First-principles data

r²SCAN gives Sr2YbPaO6 (R-3m) a Pa 5f electron count per atom (filled states) of 1.6, an occupied Pa 5f band center relative to the valence band maximum of -2.49 eV, an O 2p electron count per atom (filled states) of 4.9 and an occupied O 2p band center relative to the valence band maximum of -2.69 eV.
r²SCAN gives trigonal WPtSrO<sub>6</sub> (P312) a computed minimum direct band gap of 2.28 eV and a computed fundamental gap including spin–orbit effects of 1.96 eV.
r²SCAN gives hexagonal GaPt<sub>2</sub>Y (P6<sub>3</sub>/mmc) a DOS at E<sub>F</sub> with SOC of 0.51 per eV per atom.
r²SCAN gives CuNi5S8 (F-43m) a saturation magnetic polarisation J<sub>s</sub> of 0.061 T and a P(E<sub>F</sub>) of 77 %.
r²SCAN predicts that cubic ZnHf<sub>3</sub> (Pm-3m) has a bulk elastic modulus of 108 GPa.
r²SCAN gives monoclinic boron sulfide (Cc) a nearest-neighbour B–S distance of 1.85 angstrom.
r2SCAN+rVV10 gives RbTl2AsBr6 (No. 148) a computed minimum direct band gap of 3.35 eV and a computed fundamental gap including spin–orbit effects of 3.03 eV.
r²SCAN predicts that monoclinic ZnCo<sub>5</sub> (C2/m) has a magnetic moment of 1.49 Bohr magnetons per atom.
r²SCAN gives Li3GaGeO5 (Pna21) an EFG V<sub>zz</sub> (Ga) of -3.12 ×10²¹ V/m², a Ga-site field-gradient asymmetry parameter of 0.41, a magnitude of C<sub>Q</sub>(Ga) of 12.9 MHz, a highest pure quadrupole resonance frequency of gallium of 6.63 MHz, an EFG V<sub>zz</sub> (Ge) of -9.67 ×10²¹ V/m² and a Ge-site field-gradient asymmetry parameter of 0.82.
r2SCAN+U predicts that orthorhombic Mn<sub>3</sub>Ca<sub>4</sub>O<sub>10</sub> (Pbca) has a computed minimum direct band gap of 1.55 eV.
r²SCAN predicts that BaCaBiAmO6 (P-1) has a magnetic moment of 0.00 Bohr magnetons per atom.
r²SCAN gives rhombohedral PtBa<sub>3</sub>LiO<sub>6</sub> (R-3c) a formation energy of -2.17 eV/atom.
HSE06 predicts that monoclinic PaRb<sub>2</sub>Br<sub>4</sub>Cl<sub>2</sub> (C2/m) has a computed bandgap energy of 3.32 eV.
r²SCAN gives Ta5Rh4Ir (P4/mmm) a Ta 5d electron count per atom (filled states) of 3.9, a centre of gravity of the occupied Ta 5d states with respect to the Fermi energy of -2.72 eV, a Rh 4d electron count per atom (filled states) of 8.2, a centre of gravity of the occupied Rh 4d states with respect to the Fermi energy of -3.16 eV, an Ir 5d electron count per atom (filled states) of 7.9 and a centre of gravity of the occupied Ir 5d states with respect to the Fermi energy of -3.51 eV.
r²SCAN gives MgPt8In2 (Immm) a lightness in the CIE L*a*b* color space of 82, a CIELAB red-green coordinate a* of 1, a b* value of 4 and a C*<sub>ab</sub> of 4.
r²SCAN gives WC-type NbN (P-6m2) a rigidity modulus of 226 GPa, an E of 553 GPa, a lateral contraction ratio ν of 0.22, a density of 8.17 g/cm³, a bulk modulus of 331 GPa and a universal elastic anisotropy index of 0.18. Experiment gives NbN (hexagonal epsilon, P63/mmc) a bulk modulus of 373 GPa (ceramic, 300 K, ultrasonic measurements). Experiment gives NbN (hexagonal epsilon-NbN, P63/mmc) a shear modulus of 200.5 GPa (ceramic, 300 K, ultrasonic interferometry) and a Poisson's ratio of 0.272 (ceramic, 300 K, ultrasonic interferometry). Experiment gives NbN (hexagonal) a density of 8.43 g/cm³. Experiment gives NbN (phase not stated) a Young's modulus of 493 GPa.